Computed values

When orthorhombic Zr2Ni2Sn intermetallic (space group Cmmm) is calculated with DFT (PBEsol) (remark: without LO-TO splitting), the ω_max(Γ) is 258 cm⁻¹.
We ran DFT (r2SCAN) on tetragonal BeCdGeTe4 (space group I-4) (remark: without LO-TO splitting) and found that its ω_max(Γ) is 436 cm⁻¹.
We ran DFT (PBEsol) on orthorhombic TiTa2C3 (titanium tantalum carbide) (space group Immm) (remark: without LO-TO splitting) and found that its ω_max(Γ) is 682 cm⁻¹.
We ran DFT (r2SCAN) on rhombohedral SrCaPt3Zn intermetallic (space group R3m) (under uniaxial strain of +0.75% in the [1-100] direction) (remark: without LO-TO splitting) and found that its ω_max(Γ) is 217 cm⁻¹.
We ran GFN1-xTB (tight binding) on c-BN (under +4.5% shear between [110] and [001]) (remark: without LO-TO splitting) and found that its ω_max(Γ) is 1056 cm⁻¹. In the lab, unstrained BN (F-43m) shows a highest zone-centre phonon of 1054 cm⁻¹.
We ran SG4 on cubic SrCaPtCu intermetallic (space group F-43m) (remark: without LO-TO splitting) and found that its ω_max(Γ) is 186 cm⁻¹.
When cubic Cr3Ge (chromium germanide) (space group Pm-3m) is calculated with SevenNet-0 (machine-learned potential) (remark: without LO-TO splitting), the ω_max(Γ) is 233 cm⁻¹.
We ran r²SCAN+D3(BJ) on orthorhombic ordered Ta0.5Nb0.5BiO5 (space group Amm2) (remark: without LO-TO splitting) and found that its ω_max(Γ) is 916 cm⁻¹.
When monoclinic YIn4GaN6 (yttrium indium gallium nitride) (space group C2/m) is calculated with DFT (PBEsol) (remark: without LO-TO splitting), the ω_max(Γ) is 601 cm⁻¹.
We ran r²SCAN+rVV10 on Ga2SeTe2 (space group R-3m) (remark: doubtful: it relaxed to a cell whose proportions differ from the given one's by over 8%; without LO-TO splitting) and found that its ω_max(Γ) is 184 cm⁻¹.
When monoclinic Se2Te (space group C2) (under uniaxial strain of +1.6% in the [010] direction) is calculated with HSE06+D3 (remark: without LO-TO splitting), the ω_max(Γ) is 236 cm⁻¹.
We ran PET-OMAD-S+D3(BJ) (machine-learned potential) on orthorhombic CClN (space group Pmmn) (pressurized to 3 GPa) (remark: without LO-TO splitting) and found that its ω_max(Γ) is 2232 cm⁻¹. Experimentally, CClN (Pmmn) at ambient pressure has a highest zone-centre phonon of 2210 cm⁻¹ (polycrystal, 78 K, Raman).
We ran HISS+SOC on rhombohedral Mo2N (molybdenum nitride) (space group R-3m) (pressurized to 8 GPa) (remark: without LO-TO splitting) and found that its ω_max(Γ) is 709 cm⁻¹.
When rhombohedral Na2O6TeTi (space group R3) (-2.4% biaxial strain parallel to (0001)) is calculated with DFT (PBEsol) (remark: without LO-TO splitting), the ω_max(Γ) is 699 cm⁻¹.
When W3Ta (space group P4/mmm) is calculated with PET-OMAD-S (machine-learned potential) (remark: without LO-TO splitting), the ω_max(Γ) is 212 cm⁻¹.
We ran DFT (r2SCAN) on tetragonal AsCs2F5O (space group I4mm) (remark: without LO-TO splitting) and found that its ω_max(Γ) is 871 cm⁻¹.
We ran HSEsol+SOC on BaLu2O3 (space group P-3m1) (remark: without LO-TO splitting) and found that its ω_max(Γ) is 432 cm⁻¹.
We ran DFT (PBEsol) on orthorhombic CuSbSe (space group Pmn21) (remark: without LO-TO splitting) and found that its ω_max(Γ) is 197 cm⁻¹.
We ran DFT (r2SCAN) on rhombohedral ordered In0.6Al0.4As0.6Sb0.4 (space group R3m) ((10-10) biaxial strain, ε_∥ = +3%, ε_⊥ = 0) (remark: without LO-TO splitting) and found that its ω_max(Γ) is 332 cm⁻¹.
When rhombohedral ordered ScSe0.5Te0.5 (space group R-3m) is calculated with SOGGA (remark: without LO-TO splitting), the ω_max(Γ) is 264 cm⁻¹.
We ran DFT (r2SCAN) on trigonal ordered GaP0.5As0.25Sb0.25 (space group P3m1) (remark: without LO-TO splitting) and found that its ω_max(Γ) is 367 cm⁻¹.
When InAlWO6 (space group P-31c) (+3% biaxial strain in the (0001) plane, other dimensions held) is calculated with DFT (r2SCAN) (remark: without LO-TO splitting), the ω_max(Γ) is 783 cm⁻¹.
We ran r²SCAN+D3(BJ) on monoclinic AgGeS2Se (space group C2/m) (remark: without LO-TO splitting) and found that its ω_max(Γ) is 406 cm⁻¹.
We ran PET-OMat-S (machine-learned potential) on monoclinic ordered In1.5Ga0.5NSb (space group C2/m) (remark: without LO-TO splitting) and found that its ω_max(Γ) is 426 cm⁻¹.
When rhombohedral Rh5Sn intermetallic (space group R32) is calculated with MACE-MPA-0 (machine-learned potential) (remark: without LO-TO splitting), the ω_max(Γ) is 207 cm⁻¹.
We ran DFT (r2SCAN) on rhombohedral ordered In0.625Al0.375Sb (space group R3m) (remark: without LO-TO splitting) and found that its ω_max(Γ) is 320 cm⁻¹.
We ran SevenNet-l3i5 (machine-learned potential) on In2Al (space group I4/mcm) (remark: doubtful: it relaxed to a cell whose proportions differ from the given one's by over 8%; without LO-TO splitting) and found that its ω_max(Γ) is 254 cm⁻¹.
We ran PET-OMat-S+D3(BJ) (machine-learned potential) on beta-SeO2 (space group Pmc21) (+1.6% biaxial strain in the (001) plane, other dimensions held) (remark: without LO-TO splitting) and found that its ω_max(Γ) is 890 cm⁻¹.
We ran r²SCAN+rVV10 on rhombohedral GeSb2Se4 (space group R-3m) (pressurized to 1.5 GPa) (remark: without LO-TO splitting) and found that its ω_max(Γ) is 215 cm⁻¹.
We ran optPBE-vdW on hexagonal ordered BCl1.5I1.5 (space group P-6) (pressurized to 1.5 GPa) (remark: without LO-TO splitting) and found that its ω_max(Γ) is 883 cm⁻¹.
We ran MACE-MPA-0 (machine-learned potential) on tetragonal Zr2Tl intermetallic (space group I4/mmm) (remark: without LO-TO splitting) and found that its ω_max(Γ) is 159 cm⁻¹.
We ran DFT (r2SCAN) on tetragonal ordered Ga0.75Al0.25Sb (space group P-4m2) (remark: without LO-TO splitting) and found that its ω_max(Γ) is 334 cm⁻¹.